DFT results

Experimentally, unstrained NbC0.5 (alloy, orthorhombic) has a band gap of 0 eV (a metal, no gap). According to r²SCAN, diniobium carbide (P-3m1, trigonal) (-0.5% (0001) biaxial strain) has a calculated bandgap energy of 0.00 eV.

At the PBE level, In4AuCo (R-3m, rhombohedral) (+2.4% (10-10) biaxial strain) shows a calculated bandgap energy of 0.00 eV.

At the WC level, CdNa (Pmmn, orthorhombic) shows a calculated bandgap energy of 0.00 eV.

At the HSE06@PBE level, ordered CdS0.5Se0.5 (Cm, monoclinic) (+4.5% [100]/[010] shear strain) shows a calculated bandgap energy of 1.53 eV.

At the mBJ level, Pb2ZrTiO6 (R3m) (-1% biaxial strain in the (0001) plane) shows a calculated bandgap energy of 3.15 eV.

According to PBE+U, Co2GeS2Se (P2_1, monoclinic) (remark: doubtful: the gap is so narrow that the bands may be crossed or inverted) has a calculated bandgap energy of 0.04 eV.

At the HSE06@PBE level, H4NF phase I ((0001) biaxial strain, ε∥ = +1%, ε⊥ = 0) shows a calculated bandgap energy of 8.10 eV.

According to PBEsol, SnZrSr2O6 (Fm-3m, cubic) has a calculated bandgap energy of 4.13 eV.

At the PBEsol level, HfGeSi2O8 (P2/m) shows a calculated bandgap energy of 1.81 eV.

According to HSE06, ordered Sn0.375Si0.625 (Cmm2, orthorhombic) (-2% uniaxial deformation along [100]) has a calculated bandgap energy of 0.20 eV.

According to PBEsol, AlCu2InO4 (P-3m1) (on the lattice of ScCu2InO4) has a calculated bandgap energy of 0.51 eV.

In the lab, ZrSiO4 (I41/amd) shows a band gap of 7.1 eV (estimate from synchrotron-excited luminescence spectra). At the GW (G₀W₀@PBE) level, zirconium silicate (F-43m, cubic) shows a calculated bandgap energy of 6.91 eV.